Simulation summary

O$_{3}$Pb$_{2}$ in P2$_{1}$/c by DFT (r2SCAN) -> mean atomic volume 15.7 Å³/atom [observed: volume = 15.28 Å³/atom (diffraction)]